{"formula": "Cd4Te3Se", "sg": "P-43m", "xc": "r²SCAN+rVV10", "formation energy per atom [eV atom⁻¹]": -0.6}
{"formula": "Mn₆AlGe", "sg": "#123", "xc": "r²SCAN", "largest site-resolved magnetic moment [μB]": 3.79, "μ0M [T]": 0.58, "abs((N_↑ − N_↓)/(N_↑ + N_↓)) at EF [%]": 46}
{"formula": "Y₃GaO₆", "sg": "#148", "xc": "r²SCAN+rVV10", "incompressibility [GPa]": 162}
{"formula": "CaTaO2N", "sg": "Pmc21", "xc": "the study of doping limits (r²SCAN+rVV10, against HSE06's band edges)", "n-type Fermi-level pinning position below the conduction band edge [eV]": 0.73, "VBM-referenced Fermi energy at the hole-doping limit [eV]": 1.83}
{"formula": "MgCd2S3", "sg": "Cmc21", "xc": "a fit to the RPA's screening (on r²SCAN's bands)", "screening wavenumber [Å⁻¹]": 1.22}
{"formula": "(111̄) Ba₂SrWO₆ surface", "sg": "#12", "xc": "band alignment in G0W0 (on r²SCAN's bands)", "remark": "from the mean of two faces 1.2 eV apart; about 0.9 eV more on a face of like energy", "G0W0 ionization potential of the most stable surface [eV]": 6.03, "depth of the G0W0 quasiparticle conduction band edge below the vacuum level [eV]": 1.22}
{"formula": "rhombohedral LaFeO₃", "xc": "r²SCAN+U", "average volume per atom [Å³/atom]": 12, "experiment": "LaFeO3 (Pnma): volume = 12.11 Å³/atom (diffraction)"}
{"formula": "(111) Zr₂TaGe₂ surface", "sg": "#127", "xc": "r²SCAN", "work function [eV]": 4.1}
{"formula": "Hf2NiGa3", "sg": "Cm", "case": "(20-1) surface", "xc": "r²SCAN", "remark": "on the first side of (20−1), C next to Ga, Hf and Ni, O to Hf", "DFT-r2SCAN reaction barrier for CO dissociation from the adsorbed molecular precursor [eV]": 1.32, "r2SCAN TS energy for CO dissociation relative to the gas-phase molecule and clean surface [eV]": -0.881}
{"formula": "LaMgSb₂", "sg": "#129", "xc": "r²SCAN", "D_calc [g/cm3]": 5.96, "energy relative to competing phases [meV atom⁻¹]": 77, "cohesive energy [eV atom⁻¹]": 3.60, "electronic DOS g(EF) [per eV per atom]": 0.37}
{"formula": "NaGaP", "sg": "#12", "xc": "r²SCAN", "D_calc [g/cm3]": 3.21, "energy relative to competing phases [meV atom⁻¹]": -11, "cohesive energy [eV atom⁻¹]": 2.94}
{"formula": "BaLa₂Te₄", "sg": "#62", "xc": "r²SCAN", "average volume per atom [Å³/atom]": 38}
{"formula": "(202̄1) RbNi₂Al₉ surface", "sg": "#191", "case": "nonmagnetic calculation", "xc": "r²SCAN", "γ_surf [J/m²]": 1.0}
{"formula": "(010) ZrNbO₄ surface", "sg": "#12", "xc": "r²SCAN", "γ_surf [J/m²]": 0.8}
{"formula": "CrTe₅", "sg": "#10", "xc": "r²SCAN+rVV10", "D_calc [g/cm3]": 6.54, "energy relative to competing phases [meV atom⁻¹]": 50, "cohesive energy [eV atom⁻¹]": 2.85, "electronic DOS g(EF) [per eV per atom]": 0.22}
{"formula": "MoPt2-type VPt₂", "xc": "r²SCAN", "rigidity modulus [GPa]": 119, "Young's modulus of elasticity [GPa]": 306}
{"formula": "Ti3PdAl4", "sg": "P4/mmm", "xc": "r²SCAN", "average volume per atom [Å³/atom]": 16}
{"formula": "ordered inverse spinel Zn₂SnO₄", "sg": "#91", "xc": "r²SCAN", "EST(h⁺) [eV]": 0.427, "self-trapped hole level depth [eV]": 1.09}
{"formula": "Y₂Ru₂O₇", "sg": "#227", "case": "phosphorus interstitial defect (Pᵢ)", "xc": "r²SCAN", "lattice volume expansion due to a single phosphorus interstitial [Å³]": 13.9, "change in total magnetization of the cell upon insertion of one P atom [μB]": 0.53}
{"formula": "marcasite FeTe₂", "case": "silver replacing iron (Ag(Fe))", "xc": "r²SCAN, against HSE06's band edges", "donor transition level below the conduction band minimum [eV]": 0.74, "acceptor level position above Ev [eV]": 0.61, "deepest defect energy level (above the VBM or below the CBM, whichever is closer) [eV]": 0.49, "defect-related photoluminescence (PL) peak energy [eV]": 0.56, "classical barrier for nonradiative carrier capture [eV]": 1.52}
{"formula": "Li2MnSiO4", "sg": "Pmn21", "xc": "r²SCAN+U", "net magnetization [Bohr magnetons per atom]": 0.0}
{"formula": "GeBrF", "sg": "Pnma", "xc": "HSE06", "calculated energy gap [eV]": 4.0}
{"formula": "La3Nd2Sn4", "sg": "P21/c", "xc": "r²SCAN+rVV10", "incompressibility [GPa]": 56}
{"formula": "U₂Al", "sg": "#191", "xc": "r²SCAN", "remark": "the magnetic order is undecided", "net magnetization [Bohr magnetons per atom]": 0.0}
{"formula": "RaSr₁₁V₂₄O₇₂", "sg": "#6", "xc": "r²SCAN", "calculated energy gap [eV]": 3.1}
{"formula": "(100) BaGa₃Sn surface", "sg": "#107", "xc": "r²SCAN", "work function [eV]": 3.6}
{"formula": "(101̄2) Cs₃Bi₂I₆Br₃ surface", "sg": "#164", "xc": "r²SCAN+rVV10", "γ_surf [J/m²]": 0.2}
{"formula": "kesterite-type Cu₂ZnSiTe₄", "case": "neutral missing tellurium atom (V(Te))", "xc": "r²SCAN+rVV10", "change in total cell magnetization due to one vacancy [μB]": 0.00}
{"formula": "Y₈B₃₂N", "sg": "#44", "case": "nonmagnetic calculation", "xc": "r²SCAN", "formation energy per atom [eV atom⁻¹]": -0.6}
{"formula": "Ce₄Rh₁₂Si", "sg": "#229", "xc": "r²SCAN", "rigidity modulus [GPa]": 36, "Young's modulus of elasticity [GPa]": 103}
{"formula": "(201) CaPd₃Bi₂ surface", "sg": "#12", "xc": "the study of adsorption in HSE06+D4 (starting from r²SCAN's structures)", "HSE06-D4 Ead of S [eV]": -1.39}
{"formula": "Ca₃Al₂O₆", "sg": "#139", "xc": "r²SCAN+U ΔSCF, scaled to measurement", "predicted lowest Ce³⁺ 4f → 5d excitation energy [eV]": 1.75}